Task: estimate the PBE result for Ni<sub>3</sub>La<sub>7</sub> (P6<sub>3</sub>mc, No. 186) (biaxial ε<sub>∥</sub> = -1%, (10-10) plane).
Answer: V/N 28.5 Å^3/atom
In experiments on unstrained Ni3La7 (P63mc), the volume is 28.83 Å³/atom (diffraction).

Q: What does MACE-MPA-0+D3(BJ) (machine-learned potential) give for B<sub>2</sub>NAs (P-4m2, No. 115) (biaxial ε<sub>∥</sub> = -1%, (110) plane) (remark: doubtful: it relaxed to a cell whose proportions differ from the given one's by over 8%)?
A: The lowest zone-center optical phonon frequency (negative if imaginary) is 308.8 cm-1.